Calculated properties

LDA gives a sheet of Sc2Se2Te a calculated electronic band gap of 0.90 eV.
PW91 gives Cu2GeSe3 (copper germanium selenide) (space group Cc) a calculated electronic band gap of 0.00 eV. Experiment gives Cu2GeSe3 (Cc) a band gap of 0.81 eV (300 K, optical absorption edge).
PBE gives AgAlTe2 (silver aluminium telluride) (space group I-42d) (+2.25% biaxial (001) strain at constant perpendicular cell length) a calculated electronic band gap of 0.88 eV. Experimentally, unstrained AgAlTe2 (I-42d) has a band gap of 2.27 eV (300 K, room-temperature measurement quoted from Tell et al.).
PBE gives CaPd2P2 (space group I4/mmm) a calculated electronic band gap of 0.00 eV. Experiment gives CaPd2P2 (I4/mmm) a band gap of 0 eV (ThCr2Si2 type, a metal, no gap).
PBEsol gives Na2InScF6 (space group Fm-3m) a calculated electronic band gap of 2.43 eV.
r2SCAN gives Ta3VO8 (space group P2/m) (biaxial ε∥ = -1%, (001) plane) a calculated electronic band gap of 0.00 eV.
LDA gives HfTa5N6 (space group P-31m) a calculated electronic band gap of 0.00 eV.
GW (G0W0@PBE) gives 2H-aluminum nitride (biaxial ε∥ = -0.5%, (0001) plane) a calculated electronic band gap of 5.77 eV. Measurements on unstrained AlN (2H, P63mc) find a band gap of 6.2 eV (300 K).
PBE0@PBE predicts that Y3BiO4Se2 (space group Amm2) (biaxial ε∥ = +0.5%, (010) plane) (remark: doubtful: the k-points may have missed a band edge, or a crossing of bands) has a calculated electronic band gap of 3.30 eV.
LDA (VWN) gives a sheet of GeSc2Te4 a calculated electronic band gap of 0.00 eV.
PBE0 predicts that W4S5Se3 (space group P3m1) (biaxial ε∥ = -1%, (0001) plane) has a calculated electronic band gap of 1.67 eV.
mBJ predicts that Al2AsSb (space group P-4m2) has a calculated electronic band gap of 1.39 eV.
r2SCAN predicts that SrAl2HfO6 (space group P4/mmm) (at 2 GPa) has a calculated electronic band gap of 2.63 eV.
r2SCAN predicts that a sheet of Mo2Zr2Se3Te5 has a calculated electronic band gap of 0.00 eV.
GW (G0W0@LDA) predicts that rutile stannic oxide has a calculated electronic band gap of 2.26 eV. When it is measured, the band gap is 3.5 eV (rutile).
GLLB-SC gives Li2TaNbO6 (space group R3) (+2% biaxial strain in the (0001) plane) a calculated electronic band gap of 5.97 eV.
HSE06@PBE predicts that Ga5BP6 (space group Cm) has a calculated electronic band gap of 1.87 eV.
PBEsol gives Ba2FeNbO6 (BFN) (space group P4/mmm) (+3% [100] uniaxial strain, lateral dimensions fixed) (remark: not the ground state) a calculated electronic band gap of 0.00 eV.
GW (G0W0@PBE) gives B4 magnesia a calculated electronic band gap of 5.64 eV. Experiment gives MgO (Fm-3m) a band gap of 7.8 eV.
PBE0@PBE predicts that GaS (gallium(II) sulfide) (space group R3m) has a calculated electronic band gap of 2.88 eV. In the lab, GaS (3-layer polytype, R3m) shows a band gap of 2.53 eV (nanostructure, optical).
r2SCAN gives Ba2HfZrO6 (space group Fm-3m) (at the lattice parameters of Ba2ZrTiO6) a calculated electronic band gap of 4.12 eV.
HSE06 predicts that In8P3As5 (space group Pm) (biaxial ε∥ = -2%, (001) plane) has a calculated electronic band gap of 0.78 eV.
revPBE predicts that SrCaMn2O5 (space group Pmmm) has a calculated electronic band gap of 0.00 eV.
PBE0@PBE predicts that ZrSiO4 (zirconium orthosilicate) (space group I-4m2) has a calculated electronic band gap of 6.01 eV. In the lab, ZrSiO4 (amorphous) shows a band gap of 6.0 eV.